DFT results

Q: What does GGA-PBEsol give for NiGa (space group R-3m, rhombohedral)?
A: The computed bandgap energy is 0.0 eV.

Task: estimate the GW (G0W0 from PBE) result for stishovite (SiO2) (space group P42/mnm) (+2% uniaxial strain along [110]).
Answer: computed bandgap energy 8.0 eV
When unstrained SiO2 (P42/mnm) is measured, the optical gap is 8.75 eV (single crystal, 290 K, optical absorption threshold).

Task: estimate the LAK result for WC-type MoC.
Answer: computed bandgap energy 0.0 eV
In experiments on MoC (NaCl type, Fm-3m), the band gap is 0 eV (a metal, no gap).

Q: What does r²SCAN+rVV10 give for KBr (space group Fm-3m, cubic) (on the lattice of KI)?
A: The computed bandgap energy is 4.5 eV.
As measured, unstrained KBr (Fm-3m) has a band gap of 7.4 eV.

Task: estimate the AM05 result for NbN (space group I41md, tetragonal).
Answer: computed bandgap energy 0.2 eV
As measured, NbN (δ, cubic, Fm-3m) has a band gap of 0 eV (a metal, no gap).

Q: What does HSE06@PBE give for Rb4ClF3 (space group Pm-3m)?
A: The computed bandgap energy is 6.8 eV.

Task: estimate the r²SCAN result for Ta3WC2 (space group P3m1).
Answer: computed bandgap energy 0.0 eV

Task: estimate the HSE result for Ga3P2Sb (space group P3m1, trigonal).
Answer: computed bandgap energy 0.5 eV
Measurements on Ga3P2Sb (alloy, F-43m) find a band gap of 1.7 eV (film, spectroscopic ellipsometry).